DFT results

Task: estimate the r²SCAN result for Tl2Te (space group P-3m1).
Answer: average volume per atom 36.3 Å^3/atom
Experimentally, Tl2Te (C2/c) has a volume of 32.68 Å³/atom (293 K, diffraction).

Task: estimate the r²SCAN result for ordered Si<sub>0.75</sub>Ge<sub>0.25</sub>C (space group Amm2, #38) (at 6 GPa).
Answer: average volume per atom 10.9 Å^3/atom

Q: What does HSE06 give for TiGa<sub>7</sub> (space group Fm-3m, #225)?
A: The average volume per atom is 16.8 Å^3/atom.

Q: What does GGA-PBEsol give for ScIn<sub>2</sub>Al<sub>2</sub>Sb<sub>5</sub> (space group R3m, #160)?
A: The average volume per atom is 32.5 Å^3/atom.

Task: estimate the BEEF-vdW result for manganese mononitride (MnN) (space group I4/mmm, #139).
Answer: average volume per atom 9.1 Å^3/atom

Task: estimate the PET-OMAD-S (machine-learned potential) result for ordered Cd<sub>0.8</sub>Zn<sub>0.2</sub>Se<sub>0.2</sub>Te<sub>0.8</sub> (space group I-4m2, #119).
Answer: average volume per atom 31.7 Å^3/atom

Task: estimate the r²SCAN result for Cs<sub>2</sub>CrClBr<sub>5</sub> (space group I4mm, #107) (-1.2% (001) biaxial strain).
Answer: average volume per atom 32.9 Å^3/atom

Q: What does GGA-PBEsol give for URuGa5 (space group P4/mmm) (+2.4% uniaxial strain along [001])?
A: The average volume per atom is 17.6 Å^3/atom.

Q: What does r²SCAN give for NiAs-type AlP (space group P63/mmc) (-1.5% biaxial strain in the (11-20) plane)?
A: The average volume per atom is 15.7 Å^3/atom.

Task: estimate the GGA-PBEsol result for Ge<sub>3</sub>Si<sub>4</sub>C<sub>3</sub> (space group R3m, #160) (at 4.5 GPa).
Answer: average volume per atom 14.2 Å^3/atom

Task: estimate the HSE06+D3 result for Li<sub>2</sub>Bi<sub>2</sub>O<sub>2</sub>SSe (space group P4mm, #99).
Answer: average volume per atom 16.6 Å^3/atom

Task: estimate the r²SCAN result for Cu<sub>5</sub>Sn (space group Cmmm, #65) (at 4 GPa).
Answer: average volume per atom 12.8 Å^3/atom